Computed values

PBE gives rhombohedral BiLaTe3 (R3m) a magnetic moment of 0.0 μB/atom.

r2SCAN+U gives RbFeCl4 (I41/a) a largest atomic moment of 3.92 μB, a magnetisation of 0.00 T and a lead of parallel spins over the best other order of -1 meV per magnetic atom.

r2SCAN+rVV10 predicts that NaMnF4 (P21/c) has a density of 3.39 g/cm³, an energy above competing phases of -25 meV/atom and a cohesive energy of 4.34 eV/atom.

r²SCAN gives hexagonal Zn4NaSb3 (P-6m2) a volume of 25 Å³/atom. In the lab, Zn4NaSb3 (P63/mmc) shows a volume of 24.94 Å³/atom (295 K, diffraction).